Calculated properties

| Crystal | Symmetry | System | Method | Remark | Result | measured |
|---|---|---|---|---|---|---|
| CdAs | Pbca | - | DFT (PBEsol) | - | a-axis lattice constant 5.949 Å; lattice constant b 7.797 Å; lattice constant c 8.004 Å; theoretical density 6.703 g cm⁻³; average nearest-neighbor distance 2.541 Å; smallest interatomic separation 2.457 Å | a = 5.993, b = 7.819, c = 8.011 Å (powder, X-ray diffraction, on the paper's own axes), density 6.63 g/cm³ (orthorhombic) |
| ordered ScGa₀.₅Al₀.₅O₃ | Cm | neutral H in an interstitial position (Hᵢ), 30-atom cell | r2SCAN meta-GGA | - | maximum host-atom displacement Δr_max 0.212 Å | - |
| GaAlN2 | R3m | P substituting for N (next to 1 Al and 3 Ga), 1 in 14 | r2SCAN meta-GGA | - | theoretical widest gap in the density of states around EF 2.704 eV; theoretical E_LUMO − E_HOMO 2.704 eV | - |
| TaNbAs4 | Cm | - | MACE-MPA-0 (machine-learned potential) | without LO-TO splitting | ω_max(Γ) 260 cm^-1 | - |
| ordered Zr₀.₅Ti₀.₅C(11-20) surface | R-3m | 8.0 Å film | DFT-LDA | - | work function φ 3.6 eV | - |
| ordered K₀.₅Li₀.₅Ta₀.₅Nb₀.₅O₃ | R3 | - | HSE06@PBE | - | theoretical band gap 4.6 eV | - |
| WTaS₄ | P-6m2 | neutral W vacancy (V_W), 24-atom cell, from the pure elements | MACE-MPA-0 (machine-learned potential) | doubtful: it includes the strain energy of another functional's geometry | E_f 4.1 eV | - |
| ordered In₂S₁.₅Te₁.₅ | Cm | nanosheet, 2 layers | PBE+D3(BJ) | doubtful | ionization potential 5.3 eV | - |